Simulation summary

## boron nitride (BN), (110) film, about 8 Å thick
PBEsol results
theoretical minimum direct band gap: 2.979 eV

## trigonal lithium aluminum disulfide (LiAlS₂) (#156), (112̄0) facet, 5.6 Å film
HSE03 results
theoretical minimum direct band gap: 3.795 eV

## cubic diamond (carbon), (1 1 0) facet, 3.8 Å film, hydrogen-capped
HSE06@PBE results
theoretical minimum direct band gap: 3.583 eV
measured: bulk C (diamond, Fd-3m): smallest direct gap 7.35 eV

## rhombohedral ScSbSeTe₂ (#160), sheet, 1 layer
LAK results
theoretical minimum direct band gap: 1.353 eV

## rhombohedral ordered In₀.₄Ga₀.₆As(112̄0) (#160), 6.2 Å film
optB88-vdW results
theoretical minimum direct band gap: 0.663 eV
measured: In0.4Ga0.6As (alloy, F-43m): band gap 0.9 eV (polycrystal, direct, n-type, extrapolated to 0 K, optical absorption)

## t-zirconia(1 0 0), 5.4 Å film
HSE06@PBE results
theoretical minimum direct band gap: 4.390 eV
measured: ZrO2 (tetragonal, P42/nmc): smallest direct gap 5.87 eV (film, nanostructure, 5 nm layers in Al2O3 nanolaminate, Al2O3 absorption subtracted, optical transmission and reflection)

## zinc telluride (ZnTe), (10-10) film, about 11 Å thick, with Se for the outermost Te
HSE06 results
theoretical minimum direct band gap: 2.516 eV

## rhombohedral SnBiSbSe₄ (#160), sheet, 2 layers
rev-vdW-DF2 results
theoretical minimum direct band gap: 0.324 eV

## Ge3Si (R3m), (11-20) surface, 8.0 Å film, hydrogen-capped
HSE06@PBE results
theoretical minimum direct band gap: 1.789 eV

## ilmenite zinc metastannate
WC results
theoretical minimum direct band gap: 1.344 eV
measured: band gap 3.7 eV (powder, optical absorption)

## MoSeTe (P63mc)
LDA (VWN) results
theoretical minimum direct band gap: 1.230 eV

## monoclinic ordered WS₁.₂₅Se₀.₇₅ (#8), sheet, 2 layers
PBE+D3(BJ) results
theoretical minimum direct band gap: 1.378 eV

## epsilon-indium monoselenide, sheet, 2 layers
HSE06@PBE results
theoretical minimum direct band gap: 1.680 eV
measured: InSe (P-6m2): optical gap 1.9 eV (film, 2 layers, 300 K, photoluminescence)

## orthorhombic tellurium dioxide (TeO₂) (#19), (0 1 0) facet, 9.9 Å film
HSE06@PBE results
theoretical minimum direct band gap: 4.141 eV
measured: bulk TeO2 (alpha-TeO2 (paratellurite), P41212): smallest direct gap 3.79 eV (powder, diffuse reflectance spectroscopy)

## tetragonal lead tetrafluoride (PbF₄) (#139), sheet, 2 layers
PBE0@PBE results
theoretical minimum direct band gap: 5.337 eV

## tetragonal thallium indium diselenide (TlInSe₂) (#140), (1 0 1) facet, 5.1 Å film
HSE06 results
theoretical minimum direct band gap: 2.448 eV
measured: bulk TlInSe2 (TlSe type, I4/mcm): smallest direct gap 1.36 eV (single crystal, forbidden direct transition fit, optical absorption)

## hexagonal KSr₂AsI₂(112̄0) (#187), 4.5 Å film
HSE06@PBE results
theoretical minimum direct band gap: 1.847 eV

## diamond-cubic germanium (#227)
HSEsol results
remark: doubtful: the result may owe much to the strain of another method's geometry
theoretical minimum direct band gap: 0.231 eV

## indium antimonide (InSb), (110) film, about 14 Å thick
PBEsol+D3(BJ) results
theoretical minimum direct band gap: 0.705 eV

## orthorhombic tantalum pentoxide (Ta₂O₅) (#65), (1 1 0) facet, 7.3 Å film
HSE06@PBE results
theoretical minimum direct band gap: 5.415 eV
measured: bulk Ta2O5 (Amm2): band gap 4.0 eV (powder, diffuse reflectance)

## cubic potassium hexachloropalladate(IV) (K₂PdCl₆) (#225)
HSE06@PBE results
theoretical minimum direct band gap: 2.364 eV

## orthorhombic cesium lead bromide(0 1 0), 6.8 Å film
LDA results
theoretical minimum direct band gap: 3.375 eV

## B1 lead sulfide(0 0 1), 14.7 Å film
LAK results
theoretical minimum direct band gap: 1.298 eV
measured: bulk PbS (rocksalt, Fm-3m): smallest direct gap 0.41 eV (300 K, direct)

## tetragonal Mg₃H₂Cl₄(1 0 0) (#139), 14.6 Å film
r2SCAN+D4 results
theoretical minimum direct band gap: 4.519 eV